| Formula | Space group | Case | Functional | Remark | Theoretical energy gap [eV] | expt. |
|---|---|---|---|---|---|---|
| Ag-Cu-Al compound AgCuAl | P-6m2 | - | LDA | - | 0.00 | - |
| MgCdSi2Sb3As | P1 | - | r²SCAN+rVV10 | - | 0.95 | - |
| Zn3Cu | I4/mmm | on the lattice of Au3Cu | HSE06 | - | 0.00 | - |
| Cu2HgSnS2Te2 | Fmm2 | - | HSE06 | doubtful | 0.37 | - |
| Ti2Bi | I4/mmm | - | HSE06 | - | 0.00 | - |
| MgCdZn5S7 | R3m | - | HSE06 | - | 2.90 | - |
| wurtzite ZnS | - | -1% equibiaxial strain in (10-10) | DD-RSH-CAM | - | 4.06 | unstrained ZnS (P63mc): band gap = 3.87 eV |
| GaAl3N3P | Cm | -3% biaxial strain in the (010) plane | HSE06 | - | 1.40 | - |
| Sc-Zn-Ga compound ScZnGa2 | R-3m | - | LDA | - | 0.00 | - |
| Ca-Sc-Zn compound CaScZn4 | F-43m | fixed CaYZn4 cell | HSE06 | - | 0.00 | - |
| strontium iridium rhodium sulfide SrIrRhS6 | P312 | - | HISS | doubtful: it relaxed to a cell whose proportions differ from the given one's by over 8% | 0.00 | - |
| Pd-Ni-Sn compound PdNiSn4 | P4/mmm | fixed PdAuSn4 cell | WC | - | 0.00 | - |
| Mg2CdHgSe4 | I-4 | - | LDA | - | 0.90 | - |
| Cd4Cu4S7Se | P3m1 | - | r²SCAN+D4+SOC | - | 0.00 | - |
| AgTlSe2O8 | C2/m | - | HSE06 | - | 1.57 | - |
| RbMgZnBO3Br2 | R3 | on the lattice of KMgZnBO3Br2 | mBEEF | - | 5.05 | - |